HSE06 gives MgMoO₄ (R3̄, No. 148) a calculated direct band gap of 5.32 eV and a calculated band gap in the presence of spin-orbit coupling of 5.26 eV. In the lab, MgMoO4 (C2/m) shows a band gap of 4.97 eV (single crystal, optical absorption edge) and an optical gap of 4.97 eV (the energy at which the edge's Urbach tails converge, from 100 to 500 K, by optical absorption, on a single crystal).
r²SCAN+rVV10 predicts that Mg₃₀SiTe₃₂ (Cm, No. 8) has a shear modulus μ of 13 GPa and a tensile modulus of 34 GPa.
r2SCAN gives AsMgRb (P4/nmm, No. 129) a net magnetic moment μ of 0.00 μB/atom.
r2SCAN predicts that AlLiMg₂N₄Sr₂ (P2₁/c, No. 14) has a formation energy from the elements of -0.97 eV atom⁻¹.